Simulation summary

## hexagonal boron nitride, started as P63/mmc
r2SCAN results
remark: doubtful: it includes the strain energy of another functional's geometry
relative energy E_rel (reference: P-6m2 structure): 1.75 meV atom⁻¹

## hexagonal Hg1 S2 Zn1 [P6_3mc]
MACE-MPA-0+D3(BJ) (machine-learned potential) results
frequency of the lowest Γ-point optical mode (negative values denote imaginary frequencies): 25.53 cm^-1

## Ti4S4Se3Te [P3m1]
PET-OMat-S (machine-learned potential) results
remark: doubtful: it includes the strain energy of another functional's geometry
formation enthalpy: -0.98 eV/atom

## cubic Al1 Ga3 N4 [P-43m], +1.6% biaxial strain in the (001) plane
GW (G0W0@PBE) results
calculated electronic band gap: 3.42 eV
experiment: Al0.25Ga0.75N (alloy): optical gap = 4.2 eV (film, nanostructure, 10 K, approximate absorption edge, waveguide layer in GaN quantum dot heterostructure, photoluminescence excitation)

## orthorhombic Fe3 Ni5 Pt4 [Pmmm], +1.2% uniaxial strain along [001]
EAM (force field) results
mean atomic volume: 12.0 Å³/atom

## α-quartz SiO2 [P3221], +3% uniaxial strain along [1-100]
WC results
calculated min. direct gap: 5.900 eV
experiment: unstrained SiO2 (P42/mnm): optical gap = 8.75 eV (single crystal, 290 K, optical absorption threshold)

## FePd [Pm-3m]
rSCAN results
remark: not the ground state
net magnetization: 1.79 Bohr magnetons per atom
experiment: Fe0.5Pd0.5 (alloy, Fm-3m): saturation moment per atom = 1.604 μB

## orthorhombic Si4 Ta1 Ti2 V1 [Pmmm], +2.4% uniaxial strain along [100], other dimensions held
PBE results
density of electronic states g(E) within roughly 0.2 eV on either side of the Fermi level: 0.611 states/eV per atom

## monoclinic Ag1 As3 Cu4 S4 [Pm], at 8 GPa
PBE results
first-shell S bond distance (max.): 2.487 angstrom
volumetric change: -13.08 %

## CaMg2Sb2 [P-3m1], on the lattice of CaMg2Bi2
MACE-MPA-0+D3(BJ) (machine-learned potential) results
bulk modulus: 35 GPa

## scheelite lanthanum niobate, +1.5% biaxial strain in the (001) plane, other dimensions held
PBE results
remark: doubtful
CBM effective mass: 3.76 m₀

## rhombohedral Ga1 In3 P4 [R3m]
PET-OMat-S (machine-learned potential) results
remark: without LO-TO splitting
ω_max(Γ): 345 cm^-1

## tetragonal Ge1 Mn1 Te4 Tl2 [I-42m], +2.4% biaxial strain in the (001) plane, other dimensions held
PBEsol results
net magnetization: 0.00 Bohr magnetons per atom

## orthorhombic As2 Nb1 Ta1 [Imm2], +2.4% biaxial strain in the (100) plane, other dimensions held
r2SCAN results
calculated electronic band gap: 0.00 eV

## orthorhombic Co4 Mn3 Ni1 [Amm2]
SevenNet-l3i5 (machine-learned potential) results
frequency of the lowest Γ-point optical mode (negative values denote imaginary frequencies): 126.9 cm^-1

## tetragonal Al2 Ir1 Rh1 [P4/mmm]
r2SCAN results
ρ: 10.89 g cm⁻³
average nearest-neighbour interatomic distance: 2.581 angstrom
lattice parameter along the a axis: 2.984 angstrom
c-axis length: 5.978 angstrom
Ir-site bond length averaged over the 8 nearest neighbours: 2.596 angstrom